DFT results

Calculations on ordered ZnTe0.5S0.5 (P-4m2) with Stillinger-Weber (force field) yield an average volume per atom of 24.2 Å3/atom. With DFT (PBE), we obtain for Ti2PBr (P-6m2) an E_form of -0.85 eV atom⁻¹. With PET-OMAD-S (machine-learned potential), we obtain for cubic SrZrO3 an average volume per atom of 14.1 Å3/atom. Experiment gives SrZrO3 (Pnma) a volume of 13.79 Å³/atom (diffraction). With DFT (r2SCAN), we obtain for a freestanding sheet of BiSbSe3 (remark: doubtful) an IP of 5.91 eV. With PBE+D3(BJ), we obtain for a freestanding sheet of SnSeTe (bilayer, parallel stacking, Te over Se) (remark: doubtful) a vacuum work function of 5.29 eV. With DFT (LDA), we obtain for intermetallic Cu4CoNiSn2 (Amm2) ((1+1) SL) an average volume per atom of 12.9 Å3/atom. Calculations on MnFeCo2Pd2Ni2 (Pmmm) ((1+1) SL) with SevenNet-l3i5 (machine-learned potential) yield a B_0 of 163 GPa. Calculations on matlockite-type BaFI with DFT (r2SCAN) yield an average electronic part of the relative permittivity of 3.467, a long-wavelength refractive index n_∞ averaged over polarisation directions of 1.862 and an optical birefringence (extraordinary minus ordinary) of -0.042. With DFT (PBE), we obtain for ordered Hf0.25Zr0.25Ti0.5Si0.5Ge0.5 (Pm) ((1+1) SL) a calculated E_g of 0.00 eV. With PBE+D3(BJ), we obtain for a freestanding sheet of ordered In0.5Ga0.5Se0.5Te0.5 (bilayer, 0° twist, Se at the hollow site) an interlayer binding energy E_b of the two sheets of 0.297 J/m2. Calculations on Mn2CoNiSi2 (manganese cobalt nickel silicide) (P-3m1) ((2+2) SL) with DFT (LDA) yield a density of electronic states g(E) within roughly 0.4 eV on either side of the Fermi level of 0.812 states/eV per atom, a spin polarisation of the electronic states near the Fermi level of -19.74 % and a largest single-site spin moment (m_max) of 2.082 μ_B. Calculations on In3As2P (P3m1) with DFT (PBE) (remark: doubtful: it includes the strain energy of another functional's geometry) yield an E_form of -0.22 eV atom⁻¹.